At the AM05 level, RbKO in R-3m shows a calculated minimum direct energy gap of 2.142 eV.
According to r2SCAN+rVV10, YInSc2Te2 in P4mm (-0.8% biaxial strain in the (001) plane) has an average DOS within approximately ±0.2 eV of the Fermi level of 0.962 states/eV per atom.
According to HSE06, FeNi₂ZnN in P4/mmm has a calculated bandgap energy of 0.00 eV.
According to PBEsol, Y₂HfN in Immm has a B0 of 86 GPa.
According to GW (G0W0@HSE06), BiS₂ in P-1 has a calculated bandgap energy of 1.88 eV. Experimentally, BiS2 (C2/m) has an optical gap of 1.1 eV (at an unstated temperature, by UV-Vis-NIR spectroscopy).
According to G0W0+BSE, gamma-Mg₂GeO₄ (+3% uniaxial strain along [001], other dimensions held) has an index of refraction n at a wavelength of 589 nm accounting for electron-hole attraction of 1.772. When unstrained Mg2GeO4 (spinel, Fd-3m) is measured, the refractive index is 1.768 (at 589 nm).
At the PBEsol level, Y₂Si₂O₇ in Fd-3m shows a harmonic mean of the directional hole effective masses of 1.448 m₀, an arithmetic mean of the Voigt and Reuss shear moduli of 139.5 GPa, a VRH Young's modulus of 349.4 GPa, a C11 of 427.2 GPa and a C12 of 139.4 GPa. When Y2Si2O7 (C2/m) is measured, the shear modulus is 65 GPa. When Y2Si2O7 (beta (type C), C2/m) is measured, the Young's modulus is 188 GPa (ceramic, 300 K, nanoindentation).
According to PET-MAD-S 1.6 (machine-learned potential), CuAu-ordered AgInSe₂ has a wavenumber of the lowest-lying optical phonon at the Brillouin zone centre (negative if imaginary) of 33.80 cm-1.
According to PBEsol+SOC, Sm2ZnAl in P4/mmm has a magnetization M of 2.97 μB/atom.
According to r2SCAN, Ga₄Al₂N₄SbP in Cm has an atomic volume of 14.6 Å3/atom.
According to r2SCAN+D3(BJ), TiSnPtSe6 in P3m1 (+1.2% biaxial strain in the (0001) plane) has an atomic volume of 23.5 Å3/atom.
At the LAK level, Mg4InNbO8 in F-43m shows an atomic volume of 11.6 Å3/atom.
At the r2SCAN level, RbCd2BO3Br2 in R32 shows an atomic volume of 27.4 Å3/atom.
At the r2SCAN level, Ca₃Cu₂Zn₂P₄ in P-3m1 (-4.5% uniaxial strain along [0001], other dimensions held) shows a calculated minimum direct energy gap of 0.484 eV.
At the vdW-DF2 level, Zr₃NiAuCuAl₃ in P-6 shows an average DOS within approximately ±0.2 eV of the Fermi level of 0.555 states/eV per atom.
At the r2SCAN level, TlAuI₂ in C2/m (-1% uniaxial strain along [001]) (remark: doubtful: two programs disagree under PBEsol) shows a unit-cell parameter a of 9.755 Å.
According to DSH, Hf₂N₂Se in P6₃/mmc has a calculated bandgap energy of 1.58 eV.
According to DD-RSH-CAM, ordered AgTe₀.₂₅S₁.₇₅ in P1 has a calculated minimum direct energy gap of 2.718 eV.
According to HSE06+D3(BJ), InAl₂Se₃ in C2/m has a calculated minimum direct energy gap of 2.252 eV, a harmonic mean of the directional hole effective masses of 0.817 m₀, an arithmetic mean of the Voigt and Reuss shear moduli of 16.84 GPa, a VRH Young's modulus of 42.75 GPa and a VRH Poisson's ratio of 0.269.
At the rVV10 level, HfP2O6F2 in P-3m1 shows an atomic volume of 13.8 Å3/atom.
At the TASK level, InAlO₃ in R3m (at 3 GPa) shows a calculated minimum direct energy gap of 4.273 eV.
At the PET-OMat-S (machine-learned potential) level, Cu6InSn in Fm-3m (remark: without LO-TO splitting) shows a highest phonon wavenumber at q = 0 (without LO–TO splitting) of 212 cm-1.
At the r2SCAN+D3(BJ) level, InGaSTe in P1 shows a unit-cell parameter a of 4.019 Å, a b of 5.393 Å, a unit cell dimension c of 5.771 Å, a calculated density of 5.093 g/cm³, a ⟨dNN⟩ of 2.478 Å and an average distance from S to its 3 nearest neighbors of 2.498 Å.
At the PBEsol level, wurtzite BP (-1.6% uniaxial strain along [0001]) (remark: without LO-TO splitting) shows a highest phonon wavenumber at q = 0 (without LO–TO splitting) of 820 cm-1. When unstrained BP (zinc blende, F-43m) is measured, the highest zone-centre phonon is 794 cm⁻¹ (300 K, Raman scattering).
At the HSE06 level, SrCu₂SiSe₂Te₂ in C2 shows an E_form of -0.72 eV/atom.
At the r2SCAN level, Y₆AlGaSe₄ in C2/m (+0.5% biaxial strain in the (001) plane) (remark: without LO-TO splitting) shows a highest phonon wavenumber at q = 0 (without LO–TO splitting) of 304 cm-1.
At the r2SCAN+D3(BJ) level, ZrCl₄ in I-42m (at 8 GPa) shows an atomic volume of 22.7 Å3/atom. In experiments on ZrCl4 (P2/c) at ambient pressure, the volume is 27.82 Å³/atom (diffraction).
According to r2SCAN, LiPbNO in R3m has a mean κ_lat (T = 300 K) of 9.872 W/m-K, a phonon thermal conductivity perpendicular to the c-axis at 300 K of 11.83 W/m-K and an average κL at 300 K (isotopically pure) of 9.910 W/m-K.
At the PBEsol level, LuSc₃S₄F₄ in I4mm (+1.5% biaxial strain in the (110) plane) shows a total energy per atom referenced to zero strain of 3.780 meV per atom and a mean in-plane stress σ∥ (positive = tensile) of 2.824 GPa.
According to rVV10, SnPtS₃Te in P3m1 has an average DOS within approximately ±0.2 eV of the Fermi level of 0.194 states/eV per atom, an arithmetic mean of the Voigt and Reuss shear moduli of 19.99 GPa, a VRH Young's modulus of 52.11 GPa, a C11 of 118.9 GPa, a C12 of 47.21 GPa and a C13 of 31.89 GPa.
At the PET-MAD-S 1.6 (machine-learned potential) level, Mg₂CdSe₂Te in Cmc2₁ shows an E_form of -1.14 eV/atom.
According to MACE-MPA-0 (machine-learned potential), TiCoZn in Cmcm has a wavenumber of the lowest-lying optical phonon at the Brillouin zone centre (negative if imaginary) of 92.92 cm-1.